Simulation summary

Pb2TiSnO6 (space group Amm2) by GGA-PBEsol → volume per atom 13.1 Å³ per atom
CdZnSeTe (space group Pmm2), (001) biaxial strain, ε = -1% by rev-vdW-DF2 → volume per atom 29.4 Å³ per atom
spinel LiV2O4, -3% uniaxial deformation along [001] by CHGNet 0.3.0 (machine-learned potential) → volume per atom 10.7 Å³ per atom; vs experiment: unstrained LiV2O4 (Fd-3m): volume 10.00 Å³/atom (295 K, diffraction)
SnSi4C5 (space group Imm2) by PET-MAD-S 1.6 (machine-learned potential) → volume per atom 11.4 Å³ per atom
SrSnBr4 (space group P4/nmm), pressure: 1 GPa by rVV10 → volume per atom 30.5 Å³ per atom
hexagonal ZnTe (space group P6_3mc) by GGA-PBE → volume per atom 29.5 Å³ per atom; vs experiment: volume 27.59 Å³/atom (diffraction)
VCo2NiSi2 (space group P2_1/m) by GGA-PBEsol → volume per atom 11.2 Å³ per atom
Pb2SeTe (space group P3m1) by GGA-PBE → volume per atom 40.9 Å³ per atom
fluorite-type SnO2 by AM05 → volume per atom 11.0 Å³ per atom; vs experiment: SnO2 (P42/mnm): volume 11.92 Å³/atom (diffraction)
CdI2-type HfSe2 by optB88-vdW → volume per atom 25.4 Å³ per atom
Au2Cu2In3Sn (space group Pmm2), (010) biaxial strain, ε = +1% by r²SCAN → volume per atom 19.7 Å³ per atom
GeSSe (space group C2/m) by PBE+D3(BJ) → volume per atom 20.8 Å³ per atom
BaSrHf2O6 (space group P4/mmm), (110) biaxial strain, ε = +1.6% by GGA-PBEsol → volume per atom 14.3 Å³ per atom
Fe5Co4Pd (space group P4/m), -0.8% uniaxial deformation along [110] by GGA-PBEsol → volume per atom 11.4 Å³ per atom
SrCaZrTiO6 (space group F-43m) by rigid-ion Morse (force field) → volume per atom 12.9 Å³ per atom
Sn2SiC (space group Cm) by DFT-LDA → volume per atom 20.7 Å³ per atom
Ti2Si3C5 (space group P3m1) by GGA-PBE → volume per atom 11.6 Å³ per atom
Li4ZrTiSi2O10 (space group P4mm), (001) biaxial strain, ε = +2.4% by PET-OMat-S (machine-learned potential) → volume per atom 11.0 Å³ per atom
tetragonal HfO2 by GGA-PBEsol → volume per atom 11.0 Å³ per atom; vs experiment: HfO2 (P21/c): volume 11.53 Å³/atom (diffraction)
SnGe5 (space group Imm2), (100) biaxial strain, ε = +1.6% by MACE-MPA-0 (machine-learned potential) → volume per atom 25.6 Å³ per atom
CsCl-type CoSi (space group Pm-3m) by SCAN → volume per atom 10.4 Å³ per atom
Pd4Se (space group P-42_1c), +1% uniaxial deformation along [001] by GGA-PBEsol → volume per atom 15.4 Å³ per atom
ferroelectric LiNbO3 (space group R3c), -2% uniaxial strain along [1-100] by MACE-MPA-0+D3(BJ) (machine-learned potential) → volume per atom 10.7 Å³ per atom; vs experiment: unstrained LiNbO3 (R3c): volume 10.61 Å³/atom (293 K, diffraction)
MgMn2S4 (space group Fd-3m), -3% uniaxial deformation along [110] by PET-OMat-S (machine-learned potential) → volume per atom 19.9 Å³ per atom
PbGeAs2 (space group R3m) by r²SCAN+D3(BJ) → volume per atom 30.2 Å³ per atom
In2AlAs2Sb (space group Imm2), -1.2% uniaxial deformation along [001] by PET-OMAD-S (machine-learned potential) → volume per atom 28.3 Å³ per atom
CoNi3Al4 (space group Im-3m) by GGA-PBEsol → volume per atom 11.6 Å³ per atom
Cs2RbAsBr6 (space group Fm-3m) by PET-OMat-S (machine-learned potential) → volume per atom 42.1 Å³ per atom
AlB5N3P3 (space group Cm), (001) biaxial strain, ε = -1.6% by PET-OMAD-S+D3(BJ) (machine-learned potential) → volume per atom 11.4 Å³ per atom
GeSi5N8 (space group R-3m), pressure: 3 GPa by GFN1-xTB (tight binding) → volume per atom 9.1 Å³ per atom
Sc2InGaAl2N6 (space group C2) by GGA-PBEsol → volume per atom 10.3 Å³ per atom
MgSiO3 (space group Pbcn) by rigid-ion Morse (force field) → volume per atom 11.0 Å³ per atom; vs experiment: volume 10.76 Å³/atom (298 K, diffraction)